DFT-HSE06 gives SrCuAg in #187 (remark: doubtful: it includes the strain energy of another functional's geometry) a formation energy per atom of -0.14 eV atom⁻¹.

DFT-r2SCAN predicts that Hf2ZrN2 in #166 has a cell length a of 3.230 Å, a lattice constant c of 23.36 Å, a calculated density of 11.24 g/cm3 and a mean nearest-neighbour distance of 2.275 Å.

DFT-PBEsol predicts that Cs4BaSr3Bi4 in #121 (-0.8% biaxial strain in the (001) plane) (remark: without LO-TO splitting) has a highest optical phonon frequency at Γ of 133 cm-1.

PET-OMAD-S (machine-learned potential) gives Cd3Sn2Te5 in C2/m a bulk modulus K of 50 GPa.

DFT-r2SCAN predicts that B2 PdCu in Pm-3m (-1% biaxial strain in the (111) plane) has a mean atomic volume of 13.1 Å³ per atom. Measurements on unstrained PdCu (Pm-3m) find a volume of 13.34 Å³/atom (diffraction).

DFT-r2SCAN predicts that MgZnCd2Te4 in #38 has a mean atomic volume of 33.1 Å³ per atom.

DFT-r2SCAN gives CaCu2SiS4 in #121 (remark: doubtful: two programs disagree under PBEsol) a CBM effective mass of 0.92 mₑ.

DFT-r2SCAN gives vacancy-ordered double perovskite Rb2PdBr6 a mean atomic volume of 32.0 Å³ per atom. In experiments on Rb2PdBr6 (Fm-3m), the volume is 27.94 Å³/atom (diffraction).

PET-OMAD-S (machine-learned potential) gives In4AsSb3 in #115 a mean atomic volume of 32.9 Å³ per atom.

GFN1-xTB (tight binding) predicts that BN in #187 (-4.5% uniaxial strain along [1-100], other dimensions held) (remark: without LO-TO splitting) has a highest optical phonon frequency at Γ of 1415 cm-1. As measured, unstrained BN (hexagonal, AA' stacking, P63/mmc) has a highest zone-centre phonon of 1366 cm⁻¹ (Raman spectroscopy).

DFT-HSE06 predicts that Pd4AuSn in #12 has a mean atomic volume of 16.1 Å³ per atom.

r2SCAN+D4 predicts that RbAuSeSO8 in P1 (remark: doubtful: it includes the strain energy of another functional's geometry) has a formation energy per atom of -1.08 eV atom⁻¹.

DFT-r2SCAN gives MoMgZn2 in #123 a mean atomic volume of 15.5 Å³ per atom.

DFT-PBEsol gives Ge3S2Se in #15 a minimum optical phonon frequency ω_min at the Γ point (imaginary modes negative) of -91.50 cm-1.

DFT-r2SCAN gives MgCd2HgTe4 in P3m1 a formation energy per atom of -0.59 eV atom⁻¹.

RS-DDH gives In2TeS4 in #12 a calculated minimum direct band gap of 2.071 eV.

DFT-PBEsol gives KCaI2Br in #1 (+3% biaxial strain in the (001) plane) (remark: without LO-TO splitting) a highest optical phonon frequency at Γ of 188 cm-1.

MS1 predicts that Ti7InN2 in #225 has a formation energy per atom of -0.85 eV atom⁻¹.

HSE06+D3(BJ) gives tungstenite (WS2) in #194 (+0.75% biaxial strain in the (0001) plane) a calculated minimum direct band gap of 2.133 eV. In the lab, WS2 (P63/mmc) shows a smallest direct gap of 1.97 eV (roughly, as the A exciton's energy, at an unstated temperature, by spectroscopic ellipsometry, on exfoliated multilayer flakes).

rVV10 gives HfMoS3Te in P3m1 an elastic modulus C33 of 53.52 GPa, an elastic modulus C44 of 8.11 GPa and a ν_VRH of 0.301.

DFT-PBEsol gives Sr2TaNO3 in #63 (remark: doubtful) an average high-frequency dielectric constant of 5.770 and a long-wavelength refractive index n∞ averaged over polarisation directions of 2.402.

DFT-r2SCAN predicts that Fr2KBiH2F4 in #139 has a calculated minimum direct band gap of 2.898 eV.

WC predicts that RuB in #187 (+2% biaxial strain in the (10-10) plane, other dimensions held) has a DOS near EF (about ±0.2 eV) of 0.290 states/eV per atom and an average Fermi velocity of 6.322 10⁵ m/s.

PET-MAD-S 1.6 (machine-learned potential) gives HfTaAl4 in #216 a bulk modulus K of 135 GPa.